Crystal & Space group & System & experiment & Theory & Remark & Calculated direct gap E$_{g}$,dir [eV] \\
\hline
γ-GaSe & R3m & sheet, 2 layers & GaSe (R3m): band gap = 3.5 eV (film, doped, 1 layer, 77 K, Scanning tunnelling spectroscopy) & HSE06@PBE & - & 2.378 \\
HfNBr & Pmmn & sheet, 3 layers & - & HSE06@PBE & - & 3.331 \\
hafnium titanate (HfTiO$_{4}$) & Pmn2$_{1}$, No. 31 & (100) surface plane, d$_{slab}$ = 5.8 Å & - & GGA-PBEsol & - & 4.133 \\
Ge$_{5}$STe$_{4}$ & Cm, No. 8 & (010) surface plane, d$_{slab}$ = 6.1 Å & - & HSE06@PBE & doubtful & 0.786 \\
CsLuS$_{2}$ & R$\bar{3}$m, No. 166 & (11$\bar{2}$0) surface plane, d$_{slab}$ = 7.9 Å & - & GGA-PBEsol & - & 2.383 \\
HgZnS$_{2}$ & P3m1, No. 156 & (11$\bar{2}$0) surface plane, d$_{slab}$ = 7.9 Å & - & GGA-PBEsol & - & 1.545 \\
diarsenic triselenide (As$_{2}$Se$_{3}$) & R$\bar{3}$m, No. 166 & 2D sheet, 3-layer & bulk As2Se3 (phase not stated): smallest direct gap = 2.0 eV (single crystal, 300 K, optical absorption) & HSE06+D3(BJ) & - & 0.748 \\
Ga$_{2}$TeS & R3m, No. 160 & 2D sheet, 4-layer & - & SCAN & doubtful: the gap is so narrow that the bands may be crossed or inverted & 0.035 \\
BPS4 & I-4 & (100) surface, 10.6 Å film & bulk BPS4 (alloy, Ibam): band gap = 3.3 eV (UV-vis-NIR spectroscopy) & PBE0@PBE & - & 4.043 \\
MgZn2O3 & Immm & (001) surface, 9.0 Å film & MgZn2O3 (alloy, P63mc): band gap = 3.99 eV (film, optical transmission) & GGA-PBEsol & - & 0.785 \\
BaSrO4 & Pmn21 & (100) surface, 7.6 Å film & - & HSE06@PBE & - & 3.915 \\
β-caesium chloride & - & (001) surface plane, d$_{slab}$ = 6.9 Å & bulk CsCl (Pm-3m): band gap = 8.3 eV & GGA-PBE & - & 4.891 \\
In$_{3}$P$_{2}$As & Imm2, No. 44 & - & - & HSE06@PBE & - & 0.860 \\
GeSb2Te4 & R3m & sheet, 2 layers & - & HSE06 hybrid DFT & doubtful: the gap is so narrow that the bands may be crossed or inverted & 0.158 \\
ditantalum pentoxide (Ta$_{2}$O$_{5}$) & Pmmn, No. 59 & - & Ta2O5 (Amm2): band gap = 4.0 eV (powder, diffuse reflectance) & HSE06@PBE & - & 4.546 \\
SnGe$_{2}$Se$_{3}$ & Cm, No. 8 & (010) surface plane, d$_{slab}$ = 4.0 Å & - & HSEsol & - & 1.972 \\
cubic disilver oxide & Pn$\bar{3}$m, No. 224 & - & band gap = 1.4 eV (direct, approximate) & r2SCAN meta-GGA & - & 0.239 \\
KLaTi2O6 & I-42m & (100) surface, 8.2 Å film & - & HSE03 & - & 3.626 \\
sodium monosulfide (Na$_{2}$S) & Pnma, No. 62 & (010) surface plane, d$_{slab}$ = 6.5 Å & - & HSE06 hybrid DFT & - & 2.681 \\
In$_{2}$TeSe & Cm, No. 8 & - & - & r²SCAN+D3(BJ) & - & 0.704 \\
Mg2H2O3 & P-3m1 & sheet, 3 layers & - & PBEsol+D3 & - & 2.878 \\
InGaAlSb$_{3}$ & Imm2, No. 44 & - & - & HSE06@PBE & - & 0.876 \\
Cd3SeTe2 & P3m1 & (11-20) surface, 6.9 Å film & - & GLLB-SC & - & 2.526 \\
Cd$_{5}$SeTe$_{4}$ & R3m, No. 160 & (010) surface plane, d$_{slab}$ = 4.5 Å & bulk Cd5SeTe4 (alloy, F-43m): band gap = 1.43 eV (photoluminescence) & GGA-PBEsol & - & 1.948 \\